Calculated properties

Formula	Space group	Case	Functional	Remark	Result	expt.
TiTaNbC3	I4mm	neutral Ti vacancy, 30-atom cell, from the pure elements	DFT-LDA	-	E_f 6.50 eV	-
α-cristobalite GeO2	P41212	(001) surface, 7.2 Å film	PET-MAD-S 1.6 (machine-learned potential)	-	surface energy γ 1.66 J m-2	-
SnZrN2Cl2	C2/m, #12	two-dimensional (2D) nanosheet, 1L	GGA-PBE	doubtful: it includes the strain energy of another functional's geometry	heat of formation -0.97 eV per atom	-
rock-salt CaSe (001) surface	Fm-3m, #225	5.9 Å thick	GGA-PBEsol	-	electron affinity 2.61 eV	CaSe (Fm-3m): electron affinity 2.32 eV (temperature dependence of conductivity and thermionic emission)
ZrTaC2	R-3m	-	GGA-PBE	-	electronic DOS in a window of about ±0.4 eV centered on the Fermi energy 0.273 states/eV per atom	-
WGeSi (110) surface	I4mm, #107	11.5 Å thick	GGA-PBEsol	-	work function Φ 4.41 eV	-
MgGa3	P63/mmc	neutral Mg-on-Ga antisite, 24-atom cell, Mg-rich	SCAN	doubtful: it includes the strain energy of another functional's geometry	E_f -0.47 eV	-
Mn3Sn	-	(0001) film, about 8 Å thick, with Ni for the outermost Mn	GGA-PBEsol	-	net magnetic moment μ 1.18 Bohr magnetons per atom	-
In5P4As	Cm, #8	germanium substituting for phosphorus (Ge_P) (site 3 of 4), site fraction 1/12	rev-vdW-DF2	doubtful: it includes the strain energy of another functional's geometry	substitutional energy 1.18 eV	-
L10 PtFe	-	gold substituting for platinum (Au_Pt), doped with 6.25% gold and biaxially strained by +1.6% in the (001) plane	GGA-PBE	-	unit cell dimension a 2.767 Å; c lattice constant 3.721 Å; mean dopant–neighbour distance over the 12 closest atoms 2.748 Å; ΔV_atom/V_atom 0.347 %	-
ZrHfN2	Pm, #6	neutral vacant hafnium site (Va_Hf) (site 3 of 3), 24-atom cell, chemical potentials of the pure elements	r²SCAN	-	E_f 2.23 eV	-
Sn2Si3GeN8	Pm, #6	antimony substituting for tin (Sb_Sn) (site 1 of 2), site fraction 1/4	PET-OMat-S (machine-learned potential)	-	substitutional energy 1.41 eV	-
SnCs4GeICl11	Cm, #8	-	GGA-PBEsol	-	orientationally averaged effective hole mass (harmonic average) 1.255 m_e; enthalpy of mixing ΔH_mix from the R-3m end members Cs4SnGeCl12 and Cs4SnGeI12 7.425 meV atom⁻¹	-
MgMnTe2	P-4m2	Ca substituting for Mg, 1 in 8	HSE	-	calculated largest gap near E_F 3.244 eV; calculated HOMO-LUMO energy gap ΔE_HL 3.244 eV; total spin magnetic moment of the cell 0.000 μB; largest on-site spin moment 4.421 μB	-
monoclinic CuF2 (010) surface	P21/c, #14	11.6 Å thick	r2SCAN+D3(BJ)	-	electronic DOS in a window of about ±0.2 eV centered on the Fermi energy 0.682 states/eV per atom	-
InNiTh (10-10) surface	P-62m, #189	18.8 Å thick	r2SCAN+rVV10	-	electronic DOS in a window of about ±0.2 eV centered on the Fermi energy 0.616 states/eV per atom	-
Mg3P2	P-3m1	(11-20) surface, 8.3 Å film	GGA-PBEsol	-	electron affinity 3.48 eV	-
CuZnNi2	Fm-3m, #225	-	PET-OMat-S (machine-learned potential)	-	heat of formation -0.12 eV per atom	-
ZnMgO2 (010) surface	C2/m, #12	4.5 Å thick	HSEsol	-	calculated minimum vertical band gap 1.643 eV	ZnMgO2 (alloy, P63mc): band gap 4.5 eV (film)
Rb2S3 (100) surface	Cmc21, #36	14.7 Å thick	GGA-PBEsol	-	calculated minimum vertical band gap 1.316 eV	-
Na2S (001) surface	Pnma, #62	8.3 Å thick	PBE+D4	-	ionization energy 3.78 eV	-
ThCr2Si2-type Co2SrP2 (101) surface	I4/mmm, #139	10.6 Å thick	GGA-PBEsol	-	mean distance to the closest neighbouring atom 2.338 Å; geometric slab thickness excluding atomic radii 9.613 Å; shortest interatomic distance 2.100 Å	-
Ge2Si3O10	C2, #5	neutral vacant germanium site (Va_Ge), 30-atom cell, chemical potentials of the pure elements	PET-OMAD-S (machine-learned potential)	-	E_f 9.41 eV	-
SiGe5N8	Pm, #6	neutral interstitial copper atom (Cu_i), 28-atom cell, chemical potentials of the pure elements	DFT-LDA	doubtful: it includes the strain energy of another functional's geometry	E_f 3.22 eV	-